Task: estimate the HSE06 result for Ag3AsSe4 (space group #215).
Answer: volume 26.6 Å³ per atom

Q: What does AM05 give for Y2NBi (space group P4/nmm) (+1% biaxial strain in the (110) plane)?
A: The volume is 23.2 Å³ per atom.

Task: estimate the PET-MAD-S 1.6 (machine-learned potential) result for MoSe3 (space group #182).
Answer: volume 22.4 Å³ per atom

Q: What does PET-MAD-S 1.6 (machine-learned potential) give for Ga8PAs3Sb4 (space group #160)?
A: The volume is 25.5 Å³ per atom.

Q: What does r2SCAN+rVV10 give for Ru2AgCu3 (space group #38) (at p = 6 GPa)?
A: The volume is 12.8 Å³ per atom.

Q: What does PBEsol give for ZnCN2 (space group #122) (uniaxial strain ∥ [110]: -0.5%)?
A: The volume is 13.0 Å³ per atom.
When unstrained ZnCN2 (I-42d) is measured, the volume is 13.16 Å³/atom (293 K, diffraction).

Q: What does MACE-MPA-0 (machine-learned potential) give for HfZrRu2Sb2 (space group #115) (uniaxial strain ∥ [110]: -1.2%)?
A: The volume is 21.0 Å³ per atom.

Q: What does LDA give for NaCaScF6 (space group #143)?
A: The volume is 10.5 Å³ per atom.

Task: estimate the r²SCAN result for Rh3Hg2Sb (space group #164).
Answer: volume 16.9 Å³ per atom

Task: estimate the PET-OMAD-S (machine-learned potential) result for rock-salt SnAs (space group #225) (at p = 2 GPa).
Answer: volume 22.7 Å³ per atom

Task: estimate the MACE-MPA-0 (machine-learned potential) result for Bi2O2S (space group #69).
Answer: volume 17.9 Å³ per atom

Task: estimate the PBEsol result for YCoAl2 (space group #63).
Answer: volume 17.2 Å³ per atom

Task: estimate the LDA result for Mg3Cu6AlGa2 (space group #12).
Answer: volume 13.3 Å³ per atom

Q: What does OFR2 give for LiAuSn (space group #194)?
A: The volume is 19.0 Å³ per atom.
In experiments on it, the volume is 19.01 Å³/atom (diffraction).

Task: estimate the r²SCAN result for Cs2Cd2SSe2 (space group C2/m) (+1% biaxial strain in the (100) plane).
Answer: volume 34.3 Å³ per atom

Task: estimate the HSE06 result for NbS (space group Cm).
Answer: volume 16.3 Å³ per atom
When NbS (P-6m2) is measured, the volume is 15.55 Å³/atom (diffraction).

Q: What does rVV10 give for H2InI3Br2 (space group P1)?
A: The volume is 32.5 Å³ per atom.

Q: What does r2SCAN+D3(BJ) give for SiP (space group #12)?
A: The volume is 20.4 Å³ per atom.
Measurements on SiP (Cmc21) find a volume of 20.64 Å³/atom (293 K, diffraction).

Q: What does HSE06 give for zinc-blende InN?
A: The volume is 15.5 Å³ per atom.
When InN (P63mc) is measured, the volume is 15.39 Å³/atom (diffraction).

Task: estimate the PBEsol result for Al5P2As2Sb (space group #160) (at p = 6 GPa).
Answer: volume 21.4 Å³ per atom

Q: What does r2SCAN+D3(BJ) give for AuS (space group #12) (-1.5% (100) biaxial strain)?
A: The volume is 21.5 Å³ per atom.

Q: What does r²SCAN give for Tl4GeBi2S (space group #121)?
A: The volume is 35.7 Å³ per atom.

Task: estimate the r²SCAN result for CdMgZnSSe2 (space group Cc) (+1.5% uniaxial strain along [010]).
Answer: volume 24.8 Å³ per atom

Q: What does MACE-MPA-0 (machine-learned potential) give for La3P2 (space group #12)?
A: The volume is 32.1 Å³ per atom.